How well do first-principles methods describe Co(IO3)2 (P21)?

Bulk modulus. Calculations give 37 GPa with r²SCAN+U and 37.5 GPa with DFT (r2SCAN). In the lab it is 29.8 GPa (powder, high-pressure X-ray diffraction).

Band gap. Calculations give 0.20 eV with DFT-PBEsol, 1.61 eV with DFT (r2SCAN), 3.04 eV with r²SCAN+U, 1.69 eV with r²SCAN+rVV10, 4.67 eV with HSE12, 3.69 eV with hybrid DFT (HSE06), 1.70 eV with LDA+U and 3.21 eV with PBEsol+DMFT. In the lab it is 3.7 eV (powder, optical absorption edge).